Calculated properties

19H-carborundum [P3m1, no. 156] | DFT (r2SCAN) | calculated E_gap 2.4 eV [experiment: SiC (4H, P63mc): band gap = 3.2 eV (indirect)]
InCl3 (indium trichloride) [R-3c, no. 167] | DFT (r2SCAN) | ρ_calc 3.718 g/cm³ | average nearest-neighbour interatomic distance 2.541 Å | lattice parameter along the a axis 6.293 Å | lattice parameter c 17.28 Å | mean distance d_avg of the 2 nearest atoms from the Cl site 2.541 Å [experiment: InCl3 (monoclinic, C2/m): density = 3.45 g/cm³ (293 K)]
K2RbBiCl6 [Fm-3m, no. 225] | DFT (r2SCAN) | V/N 38 Å^3/atom
Co2AgPd [P2/m, no. 10], +1% uniaxial strain along [001] | DFT-PBEsol | distance from Ag to its farthest first-shell neighbor 2.675 Å | mean strain normal to the load axis -0.317 %
CsTlCl2 [P-3m1] | PET-MAD-S 1.6 (machine-learned potential) | V/N 38 Å^3/atom
KFe2S6 [Fd-3m, no. 227], at 2 GPa | DFT-PBE (remark: not the ground state) | lattice parameter along the a axis 11.26 Å | ρ_calc 3.194 g/cm³ | average nearest-neighbour interatomic distance 2.350 Å | minimum first-shell distance around Fe 2.246 Å | distance from Fe to its farthest first-shell neighbor 2.246 Å | volumetric strain -4.455 %
Co3NiSi8 [Cmmm, no. 65], +4.5% uniaxial strain along [100], other dimensions held | revPBE | calculated E_gap 0.0 eV
trigonal elemental selenium [P3121, no. 152] | DFT (r2SCAN) | calculated Eg (direct) 1.464 eV [experiment: smallest direct gap = 1.95 eV (at an unstated temperature)]
corundum-type diindium trioxide, +3.6% biaxial strain in the (0001) plane, other dimensions held | LAK | reciprocal of the direction-averaged inverse hole effective mass 2.794 m₀ | total energy per atom referenced to zero strain 39.50 meV/atom | avg. in-plane stress (+ = tension) 13.14 GPa
wolframite-type magnesium wolframate [P2/c, no. 13], +1.6% biaxial strain in the (100) plane | PET-OMat-S+D3(BJ) (machine-learned potential) | total energy per atom referenced to zero strain 4.430 meV/atom | avg. in-plane stress (+ = tension) 3.925 GPa
Lu2Ge2O5 [P-3m1, no. 164] | rVV10 (remark: doubtful) | E_form -2.3 eV atom⁻¹
CoTe (cobalt monotelluride) [P63/mmc, no. 194] | LAK | electronic density of states near the Fermi level (within about 0.2 eV) 0.608 states/eV per atom | mean Fermi speed 3.464 10⁵ m/s
CsKPdBr4 [Pmmm, no. 47] | DFT (r2SCAN) (remark: doubtful: it includes the strain energy of another functional's geometry) | E_form -1.5 eV atom⁻¹
LuTaO4 (lutetium orthotantalate) [P-4m2, no. 115] | DFT (LDA) | reciprocal of the direction-averaged inverse hole effective mass 1.354 m₀
orthorhombic yttrium orthochromite, spins alternating (010) planes | DFT-PBE | largest on-site spin moment 2.327 μB | energy difference ΔE relative to the ferromagnetically initialised solution -11.76 meV per Cr atom [experiment: YCrO3 (Pnma): ordered moment = 2.96 μB (for Cr, 4.2 K)]
SrTiNi2Zn [Amm2, no. 38] | PET-OMat-S (machine-learned potential) | E_form 0.0 eV atom⁻¹
Ge5SSeTe3 [Cm, no. 8] | DFT-PBE | minimum first-shell distance around Se 2.647 Å | distance from Se to its farthest first-shell neighbor 2.693 Å
wurtzite ZnSe [P63mc], +0.5% uniaxial strain along [0001] | DFT-PBEsol | V/N 22 Å^3/atom [experiment: unstrained ZnSe (P63mc): volume = 22.39 Å³/atom (diffraction)]
SnGeSiN4 [P21/m, no. 11], -3% biaxial strain in the (001) plane, other dimensions held | MACE-MPA-0+D3(BJ) (machine-learned potential) | total energy per atom referenced to zero strain 28.51 meV/atom | avg. in-plane stress (+ = tension) -12.30 GPa
In3AlP4 [Amm2, no. 38], -1% uniaxial strain along [010] | PET-MAD-S 1.6 (machine-learned potential) | total energy per atom referenced to zero strain 0.711 meV/atom | uniaxial stress (tension positive) -0.931 GPa
TiVS4 [P-3m1, no. 164], -2.4% biaxial strain in the (0001) plane | SCAN | calculated E_gap 0.0 eV
CaF2 (calcium difluoride) [Pmc21, no. 26] | PET-MAD-S 1.6+D3(BJ) (machine-learned potential) | V/N 14 Å^3/atom [experiment: CaF2 (Fm-3m): volume = 13.59 Å³/atom (298 K, diffraction)]
AgIn4AuSn4 [C2, no. 5] | MS2 | electronic density of states near the Fermi level (within about 0.2 eV) 0.417 states/eV per atom
ZrTiO4 (zirconium titanate) [Cm, no. 8], +1.6% uniaxial strain along [010] | hybrid DFT (HSE06) | calculated E_gap 4.7 eV [experiment: unstrained ZrTiO4 (alloy, Pbcn): band gap = 3.65 eV (diffuse reflectance at room temperature)]
HfMoTiN3 [P3m1] | PET-OMat-S (machine-learned potential) | lowest q = 0 optical phonon frequency ν_opt (minus sign if imaginary) 103.2 1/cm
S (elemental sulfur) [Pbam, no. 55] | DFT-PBE (remark: doubtful: it includes the strain energy of another functional's geometry) | total energy with respect to the P3221 structure 284.1 meV/atom
Sn3PbGe4Si4 [Cm, no. 8], +0.5% uniaxial strain along [010] | DFT (r2SCAN) | lattice parameter along the a axis 13.82 Å | lattice constant b 4.200 Å | lattice parameter c 11.87 Å | ρ_calc 5.152 g/cm³ | average nearest-neighbour interatomic distance 2.474 Å | minimum first-shell distance around Ge 2.385 Å
HgZnSTe [R3m, no. 160] | PET-MAD-S 1.6 (machine-learned potential) | GH 19.26 GPa | Hill Young's modulus EH 51.24 GPa | elastic modulus C11 81.89 GPa | elastic modulus C12 36.78 GPa | elastic modulus C13 30.73 GPa | elastic modulus C33 93.04 GPa
AgCrGe2O6 [C2/c, no. 15] | DFT (r2SCAN) | magnetization M 0.3 μB per atom
CuGa5Se8 [P-42m, no. 111] | DFT-PBEsol (remark: doubtful) | ρ_calc 5.350 g/cm³
stannite copper zinc tin sulphide | revPBE+D3(BJ) | E_form -0.5 eV atom⁻¹ [experiment: Cu2ZnSnS4 (I-4): formation enthalpy = -468 kJ/mol (at 298 K, by reaction calorimetry from simple sulphides)]
Sc2Pt8GaSb [R3m], at 3 GPa | r2SCAN+rVV10 | electronic density of states near the Fermi level (within about 0.4 eV) 0.417 states/eV per atom